{"formula": "LaCsSTe", "sg": "R3m", "case": "under biaxial strain of -2.4% in the (0001) plane", "xc": "PBEsol", "calculated direct band gap [eV]": 1.733}
{"formula": "CsScSe₂O₈", "sg": "P3̄m1", "xc": "PBEsol", "calculated direct band gap [eV]": 3.581}
{"formula": "PdTa₃", "sg": "Cmcm", "xc": "PBEsol", "bulk modulus [GPa]": 214}
{"formula": "AgMn₂Hf₃", "sg": "P4/mmm", "xc": "PBEsol", "unit cell dimension a [Å]": 3.119, "lattice parameter c [Å]": 10.21, "mass density [g cm⁻³]": 12.59, "⟨dNN⟩ [Å]": 2.716}
{"formula": "FeCo4Pt6Cu", "sg": "Pmm2", "xc": "vdW-DF2", "electronic density of states near the Fermi level (within about 0.4 eV) [states/eV per atom]": 1.119, "spin polarization P close to the Fermi level [%]": -41.90, "maximum local spin moment [μ_B]": 2.737}
{"formula": "CdPd₂", "sg": "C2/m", "xc": "r2SCAN+SOC", "cell volume per atom [Å3/atom]": 16.2}
{"formula": "AlPGeS", "sg": "P3m1", "xc": "rev-vdW-DF2", "remark": "without LO-TO splitting", "maximum zone-center phonon frequency (no LO-TO splitting) [cm-1]": 437}
{"formula": "β-Mn-type Al₂Mo₃C", "xc": "revTPSS", "electronic density of states near the Fermi level (within about 0.4 eV) [states/eV per atom]": 0.661}
{"formula": "Hf2Zr2S7Se", "sg": "P3m1", "case": "+1% uniaxial strain along [0001]", "xc": "HSE12", "calculated direct band gap [eV]": 2.143}
{"formula": "GeBi₂Te₄", "sg": "I4̄m2", "xc": "PBEsol", "remark": "without LO-TO splitting", "maximum zone-center phonon frequency (no LO-TO splitting) [cm-1]": 110, "measured": "GeBi2Te4 (R-3m): highest zone-centre phonon 159.8 cm⁻¹ (single crystal, 4 K, Raman scattering)"}
{"formula": "AlAgGeO₄", "sg": "I4̄", "case": "under biaxial strain of +1.2% in the (001) plane", "xc": "r²SCAN", "remark": "doubtful", "harmonic average of the effective mass of holes over crystal directions [m_e]": 4.986}
{"formula": "SiGeS₄", "sg": "C2", "xc": "GLLB-SC", "remark": "doubtful", "harmonic average of the effective mass of holes over crystal directions [m_e]": 0.796}
{"formula": "Fe₂Ca₃O₆", "sg": "R3̄c", "xc": "PBEsol", "calculated energy gap [eV]": 0.00}
{"formula": "PtSn₂S₃Se₃", "sg": "P3m1", "case": "+1% uniaxial deformation along [11̄00]", "xc": "r2SCAN+D3(BJ)", "calculated energy gap [eV]": 0.42}
{"formula": "HfAu₂BaTe₄", "sg": "I222", "xc": "B1WC", "calculated energy gap [eV]": 1.95}
{"formula": "Zr6SiSb2", "sg": "P-62m", "xc": "PET-OMAD-S (machine-learned potential)", "remark": "without LO-TO splitting", "maximum zone-center phonon frequency (no LO-TO splitting) [cm-1]": 417}